Crystal, Space group, Method, Remark, Result, experimental value
C₄H₁₀N₈O₆, "P1̄, No. 2", r2SCAN+rVV10, -, V/N 8.6 Å^3/atom, "volume = 9.00 Å³/atom (150 K, diffraction)"
HoCoC₂, "Amm2, No. 38", r2SCAN meta-GGA, -, B0 186 GPa, -
TlAgCeBr₆, "P3̄1c, No. 163", r2SCAN+rVV10, -, electric field gradient Vzz at Tl -0.57 ×10²¹ V/m²; Tl-site field-gradient asymmetry parameter 0.00; electric field gradient Vzz at Ag 0.43 ×10²¹ V/m²; Ag-site field-gradient asymmetry parameter 0.00; electric field gradient Vzz at Br -10.1 ×10²¹ V/m²; Br-site field-gradient asymmetry parameter 0.49, -
TaRuSi, Pnma, r2SCAN meta-GGA, -, average Bader charge of Ta 1.35 e; average Bader charge of Ru -1.15 e; average Bader charge of Si -0.20 e, -
BiMnS₂Br, "C2/m, No. 12", r2SCAN meta-GGA, -, mh* along a 0.65 mₑ; hole mass along the b-axis 0.77 mₑ; effective mass of holes in the c direction 4.0 mₑ, -
1T-tantalum carbosulfide, "P3̄m1, No. 164", r2SCAN+rVV10, "metallic, and in good metals electrons carry most of the heat", "electronic thermal conductivity at 300 K from the Wiedemann–Franz law (PBEsol+SOC) 16 W m⁻¹ K⁻¹; Pugh's ratio B/G 1.50; longitudinal wave speed cL 4.02 km s⁻¹; speed of sound (transverse waves) 2.39 km s⁻¹; vm 2.64 km s⁻¹; θ_Debye 312 K; κL,min 0.77 W m⁻¹ K⁻¹", -
MgPdPtAg, "Pmmm, No. 47", r2SCAN meta-GGA, -, B0 142 GPa, -
SrCa5O6, C2/m, r2SCAN meta-GGA, -, theoretical Eg (direct) 4.35 eV, -
Sr₈Sn₂Si, "C2/m, No. 12", r2SCAN meta-GGA, -, theoretical VBM–CBM gap 0.00 eV, -
GaH₂P₃O₁₀, "P2₁/c, No. 14", r2SCAN shifted to the HSE06 gap, -, direct-transition absorption onset at α = 1 × 10⁴ cm⁻¹ 8.02 eV; theoretical absorption onset relative to the band gap 0.63 eV; direct-transition absorption onset at α = 10 × 10⁴ cm⁻¹ 8.84 eV; coefficient of direct absorption for 589 nm light 0.00 per μm; photovoltaic efficiency limit of a 0.5 μm film from direct optical transitions 0.0 %, -
Pd₂Al₃, "I4/mmm, No. 139", r2SCAN meta-GGA, -, formation energy per atom -0.72 eV/atom, -
Zr₃Te, "P2₁/m, No. 11", r2SCAN meta-GGA, -, V/N 23.5 Å^3/atom, -
CsK3Na2Sb2, P3m1, r2SCAN+rVV10, -, electron effective mass 0.18 mₑ, -
Na₂WMoO₆, "P2₁/c, No. 14", r2SCAN+U, -, W–O nearest-neighbor distance 1.89 Å; Mo–O nearest-neighbor distance 1.98 Å; Na–O nearest-neighbor distance 2.39 Å, -
CrFe₂AlC, "P4/mmm, No. 123", r2SCAN meta-GGA, -, magnetization M 0.07 μ_B/atom, -
FeCo2, P2/m, r2SCAN meta-GGA, -, mean atoms-in-molecules (AIM) basin volume for Fe 11.0 Å3; mean atoms-in-molecules (AIM) basin volume for Co 11.4 Å3, -